r²SCAN gives ordered PbSe₀.₅Te₀.₅ in P4/mmm, #123 (at 1.5 GPa) a bulk modulus B of 53 GPa. PET-OMAD-S (machine-learned potential) predicts that ScInAlN3 in P-3m1 has a bulk modulus B of 201 GPa. GGA-PBE predicts that CoCO3 in R-3c has a bulk modulus B of 116 GPa. In the lab, it shows a bulk modulus of 125 GPa (calcite structure, powder, 300 K, high-pressure energy-dispersive XRD). MACE-MPA-0 (machine-learned potential) predicts that GeSSe in I2₁2₁2₁, #24 has a bulk modulus B of 21 GPa.